DFT results

In experiments on unstrained K2Se3 (Cmc21), the volume is 30.89 Å³/atom (diffraction). Within LDA, potassium triselenide (Cmc21) ((010) plane strained biaxially by -3%) is found to have a volume of 26.5 Å³ per atom.
Within SevenNet-0 (machine-learned potential), Hf2 O6 Pb1 Sr1 (I-42m) is found to have a volume of 14.0 Å³ per atom.
Within GGA-PBE, As1 Bi1 Ga1 In1 (Pmm2) is found to have a volume of 31.5 Å³ per atom.
Within MACE-MPA-0 (machine-learned potential), Al1 As3 In6 P4 (R3m) is found to have a volume of 26.9 Å³ per atom.
Fe1 Mn1 Ni1 Pt1 (Pmmm) (uniaxial strain ∥ [100]: +3%) was studied in GGA-PBE, where its volume equals 13.2 Å³ per atom.
Co2 Si1 V1 (Fm-3m) was studied in LDA, where its volume equals 10.7 Å³ per atom.
Within GGA-PBEsol, CaTlAlN2 (Cm) is found to have a volume of 14.4 Å³ per atom.
Cd4HgTe5 (I-4) (-1% biaxial strain in the (001) plane) was studied in Stillinger-Weber (force field), where its volume equals 33.6 Å³ per atom.
Within GGA-PBEsol, MgPbO2 (P4mm) (at 3 GPa) is found to have a volume of 15.3 Å³ per atom.
Within rev-vdW-DF2, Au2 S4 W1 (C2/m) is found to have a volume of 23.8 Å³ per atom.
Within GGA-PBEsol, TiNbCN (P4/mmm) is found to have a volume of 10.2 Å³ per atom.
Cl2 La1 P2 Ta1 (R-3m) (under 6 GPa) was studied in GGA-PBEsol (remark: doubtful: it relaxed to a cell whose proportions differ from the given one's by over 8%), where its volume equals 19.4 Å³ per atom.
Measurements on unstrained SiSe2 (Ibam) find a volume of 28.25 Å³/atom (diffraction). silicon diselenide (P3121) ((0001) plane strained biaxially by +0.5%) was studied in PET-OMat-S+D3(BJ) (machine-learned potential), where its volume equals 24.7 Å³ per atom.
CoAgCu (P3m1) was studied in EAM (force field), where its volume equals 13.7 Å³ per atom.
Au2 In3 Ni1 (P3m1) was studied in GGA-PBEsol, where its volume equals 20.2 Å³ per atom.
Na1 Re1 S4 (I41/amd) was studied in PET-MAD-S 1.6 (machine-learned potential), where its volume equals 27.7 Å³ per atom.
Within LDA, Cd3 S2 Se1 (P3m1) is found to have a volume of 24.8 Å³ per atom.
Within PET-OMat-S (machine-learned potential), Ba1 Nb1 O6 Ti2 (R32) (under 6 GPa) is found to have a volume of 12.0 Å³ per atom.
Within r²SCAN, TaWO4 (Cmmm) is found to have a volume of 11.4 Å³ per atom.
Within MACE-MPA-0 (machine-learned potential), Cd2 Mg3 O8 Zn3 (P3m1) is found to have a volume of 13.4 Å³ per atom.
lutetium niobate (P-4m2) (under 4 GPa) was studied in MACE-MPA-0 (machine-learned potential), where its volume equals 11.0 Å³ per atom.
Measurements on unstrained In2O3 (R-3c) find a volume of 12.61 Å³/atom (diffraction). corundum-type indium oxide (R-3c) ((0001) plane strained biaxially by +1%) was studied in GGA-PBEsol, where its volume equals 12.8 Å³ per atom.
Within PBE+D3(BJ), Al1 In1 P1 Sb1 (P3m1) is found to have a volume of 27.4 Å³ per atom.
Within PET-OMat-S (machine-learned potential), MoGeSi (I4mm) (+0.75% biaxial strain in the (001) plane) is found to have a volume of 14.6 Å³ per atom.